First-principles data

optB88-vdW predicts that L21 CuNi2Sn (+1% uniaxial strain along [110]) has a volume of 13.6 Å³ per atom. Experiment gives unstrained CuNi2Sn (Fm-3m) a volume of 13.05 Å³/atom (diffraction).

DFT-LDA gives CeCoSi in P4/nmm, tetragonal a net moment of 0.32 μB per atom.

MACE-MPA-0 (machine-learned potential) gives CrRh in Pmma a shear modulus (Hill average) of 110.8 GPa, a Young's modulus (Hill average) of 276.8 GPa, a Poisson's ratio (Hill average) of 0.249, a longitudinal speed of sound in a polycrystal of 5.822 km/s, a transverse speed of sound in a polycrystal of 3.365 km/s and an elastic Debye temperature of 471.2 K.

r2SCAN meta-GGA predicts that In3Ti4W in P4/mmm, tetragonal (remark: doubtful: it includes the strain energy of another functional's geometry) has an energy of formation of -0.19 eV per atom.

r2SCAN meta-GGA gives AgBC4As4 in P-43m an onset of strong absorption (10 per μm) of 2.952 eV, a reflectance at 589 nm of 17.62 %, a refractive index at 589 nm of 2.447, an extinction coefficient at 589 nm of 0.000, a refractive index at 193 nm of 1.464 and an extinction coefficient at 193 nm of 0.529.

PBEsol+DMFT predicts that PdAu2 in Fmmm has a largest lasting moment of a d shell in the paramagnet of 0.011 μB, a largest instantaneous moment of a d shell of 0.626 μB and a mass enhancement of the quasiparticles of 1.023.

HISS predicts that Br5Cs2Ni in P4/mmm, tetragonal has a volume of 37.5 Å³ per atom.

mBJ gives F4O2TeTl2 in I4/m, tetragonal a calculated smallest direct gap of 4.094 eV.

HSE06+D3(BJ) predicts that C4H12Pb in Pnma, orthorhombic has a calculated smallest direct gap of 5.368 eV.

r²SCAN+D3(BJ) predicts that C5H8Se3 in C2/c, monoclinic has a volume of 12.9 Å³ per atom.

PET-OMAD-S (machine-learned potential) predicts that Al4MgPd5 in P4/mmm, tetragonal has a shear modulus (Hill average) of 47.91 GPa, a Young's modulus (Hill average) of 128.3 GPa, an elastic constant C11 of 166.4 GPa, an elastic constant C12 of 120.4 GPa, an elastic constant C13 of 115.6 GPa and an elastic constant C33 of 161.8 GPa.

r2SCAN meta-GGA predicts that Ba2CaSrTe4 in P2/m, monoclinic (remark: doubtful) has a mean electron mass of 0.38 electron masses.

HSE06 hybrid DFT gives cubic perovskite AgNiF3 in Pm-3m a volume of 12.6 Å³ per atom.

vdW-DF predicts that Sc3HfAg4 in P4/mmm has a density of states within about 0.2 eV of the Fermi level of 1.092 states/eV per atom.

PET-OMat-S (machine-learned potential) predicts that LaSi2SrZn2 in C2/c, monoclinic has an energy of formation of -0.53 eV per atom.

r²SCAN+rVV10 gives AsC2SeV4 in P-6m2, hexagonal a calculated band gap of 0.00 eV.

r2SCAN meta-GGA gives Bi2Ti6Zn in P-62m, hexagonal a calculated band gap of 0.00 eV.

DFT (PBEsol) gives Co4NiPd in P3m1, trigonal (on the lattice of PtCo4Pd) a mean distance to the nearest neighbour of 2.486 Å and a mean distance from the Ni site to its 12 nearest neighbours of 2.604 Å.

MACE-MPA-0 (machine-learned potential) gives AlMo5W4 in P4/mmm, tetragonal a shear modulus (Hill average) of 112.5 GPa, a Young's modulus (Hill average) of 296.6 GPa, an elastic constant C11 of 483.8 GPa, an elastic constant C12 of 204.1 GPa, an elastic constant C13 of 183.8 GPa and an elastic constant C33 of 364.5 GPa.

r2SCAN meta-GGA gives Au6Co2Ni in Fmmm, orthorhombic an energy of formation of 0.09 eV per atom.

DFT-LDA gives NiPt2Si3 in R3m, rhombohedral (-2% biaxial strain in the (11-20) plane) a density of states within about 0.2 eV of the Fermi level of 0.408 states/eV per atom.

DFT-LDA gives Ta2FeSi2 in P4/mbm a calculated band gap of 0.00 eV.

r2SCAN meta-GGA predicts that B1 TeZn has a volume of 23.5 Å³ per atom. Experimentally, TeZn (F-43m) has a volume of 28.22 Å³/atom (diffraction).

MACE-MPA-0 (machine-learned potential) predicts that N6TiW5 in P3m1, trigonal has a shear modulus (Hill average) of 56.14 GPa, a Young's modulus (Hill average) of 153.0 GPa, an elastic constant C11 of 332.1 GPa, an elastic constant C12 of 196.3 GPa, an elastic constant C13 of 140.0 GPa and an elastic constant C33 of 181.8 GPa.

HISS predicts that PtSnU in P-62m, hexagonal (+1.5% uniaxial strain along [1-100]) has a net moment of 1.04 μB per atom.

r²SCAN+rVV10 gives Mo3WTe8 in Imm2 (-2.4% uniaxial strain along [100]) a lattice constant a of 3.461 Å, a lattice constant b of 28.55 Å, a lattice constant c of 6.174 Å, a density of 8.124 g/cm³, a mean distance to the nearest neighbour of 2.712 Å and a shortest distance from W to its first shell of neighbours of 2.715 Å.

r²SCAN+D3(BJ)-ATM gives Au4Hf2Pd3 in C2/m, monoclinic (+1.6% uniaxial strain along [010]) a density of states within about 0.2 eV of the Fermi level of 0.314 states/eV per atom.

v2-sregTM predicts that FeCo3Pd3 in Imm2 (at 8 GPa) has a net moment of 1.30 μB per atom.

r2SCAN meta-GGA predicts that Al4CeGa2Ir in P4/mmm, tetragonal (+4.5% shear strain between [110] and [001]) has a mean distance to the nearest neighbour of 2.552 Å, a shortest distance from Al to its first shell of neighbours of 2.499 Å and a longest distance from Al to its first shell of neighbours of 3.048 Å.

DFT (PBEsol) predicts that Cr3Si-type GeV3 (+3% uniaxial strain along [110]) has a density of states within about 0.2 eV of the Fermi level of 1.430 states/eV per atom, an energy relative to the unstrained cell of 4.930 meV/atom and a uniaxial stress, positive in tension of 5.303 GPa.

mBEEF predicts that Ag2Au9Ni in C2/m, monoclinic has a density of states within about 0.4 eV of the Fermi level of 0.411 states/eV per atom.

vdW-DF2 predicts that CoFe4Ti in F-43m, cubic (remark: doubtful) has a density of states within about 0.2 eV of the Fermi level of 1.456 states/eV per atom, a spin polarisation near the Fermi level of -35.42 % and a largest spin moment on one atom of 1.782 μB.